First-principles data

RuCuGa (P4/nmm) by MS-B86bl => atomic volume 13.1 Å³ per atom
LuScAl₂O₆ (R3, rhombohedral) by MACE-MPA-0 (machine-learned potential) => E_f -3.42 eV atom⁻¹
Si2STe3 (Cm) by r2SCAN+D3(BJ) => E_f -0.22 eV atom⁻¹
Ti₃Fe₂Ga (P4/mmm, tetragonal) by MACE-MPA-0 (machine-learned potential) => arithmetic mean of the Voigt and Reuss shear moduli 61.62 GPa, VRH Young's modulus 162.7 GPa, elastic modulus C11 235.6 GPa, elastic modulus C12 85.06 GPa, elastic modulus C13 128.0 GPa, elastic modulus C33 201.5 GPa
Mn₂FeSi (F-43m, cubic) by DFT (r2SCAN) (remark: not the ground state; doubtful: the run may have ended in a false, metastable or unconverged electronic or spin state) => density ρ 6.714 g/cc, average nearest-neighbour interatomic distance 2.497 Å, unit-cell parameter a 5.766 Å, ⟨d⟩ from the Fe site to its 8 NNs 2.497 Å; vs experimental value: a = 5.672 Å (polycrystal, 295 K, X-ray diffraction)
LiO8 (C2), -2.4% biaxial strain in the (001) plane by HSEsol (remark: doubtful: the k-mesh, or the interpolation on it, may be too coarse) => electronic density of states near the Fermi level (within about 0.2 eV) 0.180 states/eV per atom
Sn2PtSe6 (P-31m) by rev-vdW-DF2 => directionally averaged hole effective mass (harmonic mean) 0.167 m0, arithmetic mean of the Voigt and Reuss shear moduli 18.40 GPa, VRH Young's modulus 46.46 GPa, elastic modulus C11 111.9 GPa, elastic modulus C12 27.53 GPa
AlAuOSe (Cmme, orthorhombic) by MACE-MPA-0 (machine-learned potential) => E_f -1.01 eV atom⁻¹
LaNiGa5 (P4/mmm) by HSE03 => theoretical band gap 0.00 eV
HfTiMoPd (P4mm, tetragonal) by PET-OMat-S (machine-learned potential) (remark: without LO-TO splitting) => ω_max(Γ) 262 cm^-1
ordered Mg₀.₂₅Hg₀.₅Zn₀.₂₅Te (P3m1, trigonal), strained +1.12% in shear between [11-20] and [0001] by hybrid DFT (HSE06) => theoretical lowest direct bandgap 0.858 eV, strain energy 0.177 meV atom⁻¹, shear stress τ 0.151 GPa
epsilon-Fe, +1.5% (11-20) biaxial strain by PET-OMat-S (machine-learned potential) (remark: without LO-TO splitting) => ω_max(Γ) 243 cm^-1
WNb (Fd-3m, cubic) by rev-vdW-DF2 => electronic density of states near the Fermi level (within about 0.2 eV) 0.666 states/eV per atom, mean Fermi velocity ⟨vF⟩ 7.133 10⁵ m/s
RbK2TlCl4 (P2/m) by DFT (r2SCAN) => me* 0.69 m0
SrPb₂Bi (P4/mmm, tetragonal) by PET-MAD-S 1.6 (machine-learned potential) (remark: without LO-TO splitting) => ω_max(Γ) 121 cm^-1
La₃LuO₆ (P3m1, trigonal) by DFT (r2SCAN) => lowest zone-center optical phonon frequency (negative if imaginary) 58.22 cm^-1, average electronic part of the relative permittivity 4.417, directionally averaged long-wavelength refractive index 2.102, birefringence Δn (ne − no) -0.033
ordered Ta₀.₅Nb₀.₅Mo₂ (P-3m1, trigonal) by DFT (PBEsol) => bulk modulus B 252 GPa
CrWPt₈Pd₂ (Fmmm, orthorhombic) by DFT (PBEsol) => bulk modulus B 269 GPa
Li5Cl4F (R-3m) by hybrid DFT (HSE06) => theoretical lowest direct bandgap 7.011 eV
wurtzite InP (P63mc), +1% uniaxial strain along [1-100] by hybrid DFT (HSE06) => theoretical band gap 1.40 eV; vs experimental value: InP (P63mc): band gap 1.42 eV (nanostructure, 300 K, photoluminescence)
ordered Zr₀.₂₅Ti₀.₂₅Hf₀.₅O₂ (Immm, orthorhombic) by PET-OMAD-S (machine-learned potential) => bulk modulus B 213 GPa
Ta₃RuN₄ (P-6m2, hexagonal) by hybrid DFT (HSE06) => electronic density of states near the Fermi level (within about 0.2 eV) 0.310 states/eV per atom
WAlO₄ (Cmmm, orthorhombic), -1% (001) biaxial strain by hybrid DFT (HSE06) => theoretical band gap 0.00 eV
ordered BaHf₀.₅Zr₀.₅O₃ (Fm-3m, cubic), -3% (001) biaxial strain by hybrid DFT (HSE06) => theoretical band gap 4.89 eV